crystal & symmetry & case & functional & remark & V/N [Å^3/atom] & expt. \\
\hline
inverse Heusler Mn$_2$RuSn & - & ε$_{biax}$ = -1.5% in the (111) plane & GGA-PBEsol & doubtful & 13.7 & - \\
Hg$_2$Zn$_2$S$_3$Se & R3m & - & PET-OMAD-S (machine-learned potential) & - & 23.0 & - \\
Ca3NBi & P63/mmc & - & DFT-LDA & - & 23.1 & Ca3NBi (Pm-3m): volume 23.36 Å³/atom (diffraction) \\
LaPtI & P-3m1 & - & PET-OMat-S+D3(BJ) (machine-learned potential) & - & 31.8 & - \\
SrCaAu$_2$P$_2$ & Imm2 & - & CAM-B3LYP & - & 22.3 & - \\
ScNbO$_4$ & I4$_1$/amd & - & GGA-PBEsol & - & 12.9 & - \\
BaO & P63/mmc & started as wurtzite & rigid-ion Morse (force field) & - & 25.9 & - \\
zinc-blende InN & - & ε$_{biax}$ = +1.6% in the (001) plane & vdW-DF2 & - & 17.4 & unstrained InN (P63mc): volume 15.39 Å³/atom (diffraction) \\
ordered Hf$_{0.75}$Zr$_{0.25}$N & P4/mmm & - & r²SCAN & - & 11.7 & - \\
Sc$_2$Y & I4/mmm & - & optB88-vdW & - & 26.4 & - \\
Cu$_2$CoCrO$_4$ & C2/m & ε$_{biax}$ = +1.2% in the (001) plane & HISS & - & 10.5 & - \\
Cu$_2$CdSnSe$_2$S$_2$ & Fmm2 & - & r2SCAN+D3(BJ)+SOC & - & 22.4 & - \\
Sn$_2$ZrS$_2$Se$_4$ & P-3m1 & - & rVV10 & - & 25.8 & - \\
TlCoCl$_3$ & P6$_3$/mmc & ε$_{biax}$ = -0.8% in the (10-10) plane & r²SCAN & - & 24.3 & - \\
TiS & P-6m2 & - & PET-OMAD-S (machine-learned potential) & - & 14.3 & TiS (R-3m): volume 14.86 Å³/atom (diffraction) \\
YAu2Ge2 & I4/mmm & at 6 GPa & TM & - & 18.4 & - \\
InGa$_2$AlSb$_4$ & I-4 & - & HSE & - & 30.5 & - \\
Ca$_2$InGaAs$_2$ & P4mm & pressure: 3 GPa & GGA-PBEsol & - & 23.5 & - \\
IrRu2 & Immm & - & GGA-PBEsol & - & 13.6 & - \\
Pt5Ga & P2/m & - & OFR2 & - & 14.9 & - \\
HfZr$_2$PbO$_8$ & I-42m & pressure: 5 GPa & r2SCAN+rVV10 & - & 11.3 & - \\
ScZrSnC & P-3m1 & - & PET-OMat-S (machine-learned potential) & - & 18.3 & - \\
PtNiGeSi & Pmn21 & - & MACE-MPA-0 (machine-learned potential) & - & 14.6 & - \\
Ba2Zn4Bi3P & C222 & +3% biaxial strain in the (001) plane & GGA-PBEsol & - & 26.2 & - \\